Simulation summary

TiNbMoSi6 (No. 3) / DFT (PBEsol) / unit cell dimension a 4.692 Å / b-axis lattice constant 6.493 Å / c-axis lattice parameter 4.697 Å / density 5.418 g/cm³ / mean nearest-neighbour (NN) spacing 2.530 Å / angle between the a and c axes of the conventional cell 119.8 deg
In3AsSb2 (No. 44) / PET-OMAD-S (machine-learned potential) / V/N 32.3 A^3/atom
lead dibromide (No. 136), -1% biaxial strain in the (001) plane / DFT (PBE) / calculated smallest valence-to-conduction band gap at the same k-point 2.677 eV [experiment: unstrained PbBr2 (Pnma): band gap 4.1 eV (8 K, two-photon excitation spectroscopy)]
cadmium telluride, +2.4% uniaxial strain along [110] / GLLB-SC / CBM effective mass 0.08 m_0 [experiment: unstrained CdTe (zincblende, F-43m): electron mass 0.096 m_e (298 K)]